First-principles data

We ran PET-OMat-S (machine-learned potential) on GeNb2 (P-3m1, #164) and found that its lowest zone-centre optic mode frequency (negative when imaginary) is 122.2 cm-1.
When Cu3Ni2 (P4/mmm, #123) is calculated with DFT (PBE), the computed energy gap is 0.00 eV.
When HfO4W (Cmmm, #65) (-1.5% biaxial strain in the (001) plane) is calculated with r²SCAN+rVV10, the D(E) averaged from about 0.2 eV below to about 0.2 eV above EF is 0.748 states/eV per atom.
We ran HSEsol on wurtzite CdS (P6_3mc, #186) and found that its computed energy gap is 2.06 eV. Measurements on it find a band gap of 2.4 eV (greenockite).
We ran GW (G₀W₀@PBE) on InN3Sc2 (P-3m1, #164) and found that its computed energy gap is 2.05 eV.
We ran DFT (PBE) on zinc-blende SZn (-2.4% uniaxial strain along [110]) and found that its ρ is 4.039 g/cm3, its mean NN distance is 2.348 angstrom, its minimum first-shell distance around Zn is 2.348 angstrom, its d_max from Zn to its first coordination shell is 2.358 angstrom and its mean transverse strain ε_trans is 0.668 %. Experiment gives unstrained SZn (sphalerite, F-43m) a density of 4 g/cm³ (specific gravity).
We ran DFT (PBE) on Ba4Se3Te (Pm-3m, #221) and found that its static k value is 15.4.
We ran AM05 on AsNb4P3 (C2, #5) and found that its D(E) averaged from about 0.4 eV below to about 0.4 eV above EF is 0.278 states/eV per atom.
We ran r2SCAN meta-GGA on NbO5Ta (Pm, #6) and found that its atomic volume is 13.8 A^3/atom.
We ran DFT (PBE) on AlCu2O4Sc (P-3m1, #164) and found that its ΔHf is -2.16 eV/atom.
We ran RPBE on AlGa3O6 (Cm, #8) (+1% biaxial strain in the (100) plane) and found that its average electron effective mass is 0.26 m0.
When an atomically thin sheet of Nb2S4SeTe3W2 is calculated with DFT (PBEsol) (remark: doubtful), the electron work function is 5.62 eV.
When BaF4Sn (P4/nmm, #129) (+3% uniaxial strain along [110]) is calculated with PBE+D3(BJ), the atomic volume is 17.6 A^3/atom.
We ran DFT (PBE) on Ge3Si (R3m, #160) (-2.4% biaxial strain in the (11-20) plane) (remark: without LO-TO splitting) and found that its top zone-centre optical mode is 404 cm-1.
When CCs4PbTe (R3m, #160) is calculated with PBEsol+D3(BJ), the average electron effective mass is 1.56 m0.
We ran DFT (PBEsol) on C2Na2Pd (P-3m1, #164) (+1% biaxial strain in the (0001) plane) and found that its cell length a is 4.503 angstrom, its cell parameter along the c axis is 5.206 angstrom, its ρ is 3.204 g/cm3, its mean NN distance is 1.962 angstrom, its minimum first-shell distance around Pd is 1.968 angstrom and its d_max from Pd to its first coordination shell is 1.968 angstrom. In experiments on unstrained C2Na2Pd (P-3m1), a = 4.464 Å (powder diffraction).
We ran DFT (PBEsol) on BiSn (Pm-3m, #221) (remark: doubtful: it includes the strain energy of another functional's geometry) and found that its relative total energy (Cmce phase taken as zero) is 44.60 meV per atom.
When Bi8Te9 (R-3m) is calculated with GFN1-xTB (tight binding), the atomic volume is 30.7 A^3/atom. As measured, Bi8Te9 (R-3m) has a volume of 34.02 Å³/atom (diffraction).
We ran MACE-MPA-0 (machine-learned potential) on CdHgS4Zn2 (P3m1, #156) (-2% biaxial strain in the (0001) plane) and found that its atomic volume is 22.7 A^3/atom.
When orthorhombic tridymite (O2Si) (C222_1, #20) (+0.75% biaxial strain in the (001) plane) is calculated with non-SCC DFTB (tight binding), the atomic volume is 14.1 A^3/atom. When unstrained O2Si (C2221) is measured, the volume is 15.08 Å³/atom (diffraction).
We ran PET-MAD-S 1.6 (machine-learned potential) on Ag2CdTl (Pmm2) (-3% uniaxial strain along [100]) and found that its E_strain is 2.668 meV per atom and its longitudinal stress in uniaxial tension (+) or compression (−) is -1.483 GPa.
We ran rev-vdW-DF2 on FPTe (P-6m2, #187) and found that its atomic volume is 18.9 A^3/atom.
When Al5As3GaP3 (P3m1, #156) (+1% biaxial strain in the (0001) plane) is calculated with DFT (PBEsol), the static k value is 11.6.
When InGa2AlO6 (R3) (+3% uniaxial strain along [0001]) is calculated with GW (G₀W₀@PBE), the computed energy gap is 4.29 eV.
We ran DFT (PBE) on Ag2LaLi (P4/mmm, #123) (+1.6% uniaxial strain along [110], other dimensions held) and found that its D(E) averaged from about 0.2 eV below to about 0.2 eV above EF is 0.695 states/eV per atom, its mean magnitude of the group velocity on the Fermi surface is 4.974 10⁵ m/s, its E_strain is 0.885 meV per atom and its longitudinal stress in uniaxial tension (+) or compression (−) is 0.794 GPa.
We ran DFT (PBEsol) on Co2NiSi2V (P2_1/m, #11) (+0.5% uniaxial strain along [001]) and found that its D(E) averaged from about 0.4 eV below to about 0.4 eV above EF is 0.872 states/eV per atom, its E_strain is 0.190 meV per atom and its longitudinal stress in uniaxial tension (+) or compression (−) is 1.178 GPa.
We ran DFT (PBEsol) on an atomically thin sheet of PtS4Sn and found that its IP is 6.04 eV.
We ran PBE+D3 on orthorhombic S2Si (-1.5% uniaxial strain along [010]) and found that its computed energy gap is 2.52 eV.
We ran PET-MAD-S 1.6 (machine-learned potential) on CuAlGeSe4 (I-4) (+1% biaxial strain in the (100) plane) and found that its atomic volume is 23.7 A^3/atom.
We ran DFT (PBE) on β-N4Si3 (P6_3/m, #176) (+1.5% shear strain between [11-20] and [1-100]) and found that its mean NN distance is 1.744 angstrom, its minimum first-shell distance around Si is 1.740 angstrom and its d_max from Si to its first coordination shell is 1.751 angstrom.
We ran r2SCAN meta-GGA on wurtzite GeSi (+3.6% biaxial strain in the (0001) plane, other dimensions held) and found that its E_strain is 34.88 meV per atom and its average in-plane normal stress (+ tensile, − compressive) is 6.855 GPa.
When AlRe2 (I4/mmm, #139) is calculated with DFT (PBE) (remark: doubtful: it includes the strain energy of another functional's geometry), the ΔHf is -0.23 eV/atom.